Computed values

| compound | space group | system | functional | remark | result | experiment |
|---|---|---|---|---|---|---|
| InAl2N3 | P3m1 | - | r2SCAN | - | unit-cell parameter a 3.227 angstrom; lattice constant c 8.024 angstrom; crystallographic density Dx 4.838 g cm⁻³; average distance from each atom to its closest neighbor 1.918 angstrom; minimum first-shell distance around Al 1.853 angstrom; longest Al–neighbour distance in the first coordination sphere 1.958 angstrom | - |
| NbCu2 | P6/mmm, No. 191 | - | HSE06 | without LO-TO splitting | highest Γ-point phonon frequency 238 cm-1 | - |
| Rb2NaRhI2Br4 | C2/m, No. 12 | - | LDA | - | effective mass of electrons 0.94 mₑ | - |
| TaTe4 (tantalum tetratelluride) | P4/mcc, No. 124 | -0.8% uniaxial strain along [001] | r2SCAN | - | volume 30.1 Å³ per atom | unstrained TaTe4 (P4cc): volume = 28.89 Å³/atom (diffraction) |
| Nb4N2SnS | P-6m2, No. 187 | - | PBEsol | - | elastic stiffness constant C33 283.2 GPa; elastic stiffness constant C44 83.57 GPa; polycrystalline Poisson's ratio ν (Hill average) 0.366; vL (polycrystal) 5.673 km s⁻¹; polycrystalline transverse sound velocity 2.608 km s⁻¹; Debye temperature ΘD from the average sound velocity 360.9 K | - |
| BaPt2B2C | I4/mmm, No. 139 | - | MS-PBEl | - | volume 14.1 Å³ per atom | - |
| Ni2AuGa | Fm-3m, No. 225 | - | PBEsol | - | formation enthalpy -0.20 eV/atom | - |
| Sc2TiGaC | P4/mmm, No. 123 | - | PET-OMat-S (machine-learned potential) | - | formation enthalpy -0.65 eV/atom | - |
| Pb2HfZrO6 | P1 | - | HSE06 | - | volume 14.5 Å³ per atom | - |
| Ca2Cu3 | Immm, No. 71 | - | WC | doubtful: it includes the strain energy of another functional's geometry | formation enthalpy -0.07 eV/atom | - |
| monoclinic yttrium sesquioxide | - | +1.12% shear strain between [100] and [010] | HSE06 | - | computed lowest direct bandgap 5.820 eV | unstrained Y2O3 (Ia-3): band gap = 5.6 eV (approximate) |
| Hg2Zn3Se4Te | R3m | at 6 GPa | r2SCAN | - | computed band gap Eg 0.28 eV | - |
| SiC (carborundum) | Pnnm, No. 58 | - | PBEsol | - | volume 10.8 Å³ per atom | SiC (R3m): volume = 10.36 Å³/atom (diffraction) |
| face-centered cubic zinc metal | - | - | r2SCAN | - | electronic DOS in a window of about ±0.4 eV centered on the Fermi energy 0.301 states/eV per atom; direction-averaged Drude plasma frequency 11.63 eV; direction-averaged resistivity scaling figure of merit (ρ0λ) 6.009 10⁻¹⁶ Ω m² | Zn (P63/mmc): plasma energy = 10 eV |
| Ta3V2CN4 | P-6m2, No. 187 | - | SCAN | - | formation enthalpy -1.07 eV/atom | - |
| Ti2Si3C5 | I-4m2 | - | PBEsol | - | elastic stiffness constant C33 326.6 GPa; elastic stiffness constant C44 70.67 GPa; polycrystalline Poisson's ratio ν (Hill average) 0.314; vL (polycrystal) 9.385 km s⁻¹; polycrystalline transverse sound velocity 4.883 km s⁻¹; Debye temperature ΘD from the average sound velocity 724.5 K | - |